First-principles data

In the lab, Cu2S (P43212) shows a volume of 15.02 Å³/atom (diffraction). Calculations on Cu2S (Fm-3m) with AM05 yield a mean atomic volume of 13.8 Å^3/atom.

Calculations on K6O2BrI (P4/mmm, no. 123) with GGA-PBE yield an effective mass of electrons of 0.33 m₀.

With PBE+D3(BJ), we obtain for CuAsBr4 (C2/m) a cell length a of 12.44 Å, a cell length b of 3.763 Å, a lattice parameter c of 6.719 Å, a density of 4.879 g/cm3, an average distance from each atom to its closest neighbor of 2.637 Å and a β angle of the conventional unit cell of 97.37 degrees.

As measured, unstrained TiO2 (phase not stated) has a band gap of 3.0 eV (298 K). With DFT-LDA, we obtain for baddeleyite-type titania (P21/c, no. 14) (+1.6% biaxial strain in the (001) plane) a calculated electronic band gap of 2.15 eV.